First-principles data

| formula | system | measured | functional | remark | theoretical largest gap near E$_{F}$ [eV] |
|---|---|---|---|---|---|
| ilmenite-type calcium stannate | iron at the tin position, 1 of 8 replaced | undoped CaSnO3 (R-3): band gap 4.4 eV (powder, optical absorption) | HSE06 | doubtful | 2.701 |